1. NiAs-type magnesium telluride (space group P6_3/mmc), +0.5% biaxial strain parallel to (0001): evGW0@r2SCAN calculated smallest direct gap 3.236 eV [measured: unstrained MgTe (F-43m): band gap = 3.6 eV]
2. pyrochlore lutetium hafnate (space group Fd-3m): DD-RSH-CAM calculated smallest direct gap 5.612 eV
3. LiK2Sb (space group F-43m): HSE06 calculated smallest direct gap 1.652 eV
4. ScCsC2S6 (space group R-3), in the CsAlC2S6 lattice: HSE06 calculated smallest direct gap 2.165 eV
5. Pt2Hf3SSe9 (space group P3m1), -1% axial strain in the [1-100] direction: RS-DDH+SOC calculated smallest direct gap 1.392 eV
6. TlYSe2 (space group P6_3/mmc), -2% biaxial strain parallel to (0001): PBEsol calculated smallest direct gap 2.103 eV
7. Cd3ZnSe4 (space group R3m): PBEsol calculated smallest direct gap 0.523 eV
8. Cu3CsS2 (space group C2/m): BEEF-vdW calculated smallest direct gap 0.759 eV
9. Cd2GeTe4 (space group I-4): LDA calculated smallest direct gap 0.386 eV
10. MoN2 (space group P63/mmc): HSE06 calculated smallest direct gap 1.603 eV
11. Na2KPOS3 (space group Cm), under an applied pressure of 0.5 GPa: HSE06 calculated smallest direct gap 4.391 eV
12. ordered In0.2Al0.8P (space group Imm2): HSE06 calculated smallest direct gap 2.103 eV